formula; space group; system; theory; remark; result; experimental value
Sc₂GeHfO₇; Cm; -1% biaxial strain in the (001) plane; PET-MAD-S 1.6 (machine-learned potential); -; "energy relative to the unstrained cell 1.982 meV/atom; mean in-plane stress, positive in tension -2.413 GPa"; -
Ca2TiZrO6; P4/mmm; -; r²SCAN; doubtful; hole mass (harmonic mean over directions) 1.327 m_e; -
CrVO4-type FePO₄; -; -; GGA-PBE; not the ground state; net magnetic moment 0.83 μB/atom; -
GaP; -; -; GFN1-xTB (tight binding); without LO-TO splitting; highest zone-center phonon frequency 300 cm-1; highest zone-centre phonon = 366 cm⁻¹ (300 K, infrared reflectivity)
GaAlN₂; P3m1; -; PET-MAD-S 1.6 (machine-learned potential); -; "shear modulus (Hill average) 117.9 GPa; Young's modulus (Hill average) 294.3 GPa; elastic constant C11 368.8 GPa; elastic constant C12 125.3 GPa; elastic constant C13 96.22 GPa; elastic constant C33 381.9 GPa"; -
SnGe₃S₄; C2/m; -; PBE0; -; calculated smallest direct gap 0.189 eV; Ge0.75Sn0.25S (Pnma): smallest direct gap = 1.43 eV (nanostructure, diffuse reflectance)
MnZn2S3; I-4m2; -; HSE; -; net magnetic moment 0.00 μB/atom; -
GaY2N3; P3m1; -; HSE06@PBE; -; calculated smallest direct gap 2.313 eV; -
PbZrBa₂O₆; P4/mmm; +1.2% biaxial strain in the (001) plane; GGA-PBEsol; -; mean electron effective mass 0.20 m_e; -
RbSrLaTeO6; F-43m; -0.8% biaxial strain in the (111) plane; HSE06@PBE; doubtful: the cells may differ in a second way, such as a distortion that only some of them made, so their differences needn't come from the stated change; calculated smallest direct gap 4.748 eV; -
SnGeSe₄; P3̄m1; -; SevenNet-l3i5 (machine-learned potential); doubtful: it includes the strain energy of another functional's geometry; formation energy -0.21 eV/atom; -
Zr₂La₂O₇; Fd3̄m; -; r²SCAN; -; volume 14.4 Å³/atom; volume = 14.35 Å³/atom (diffraction)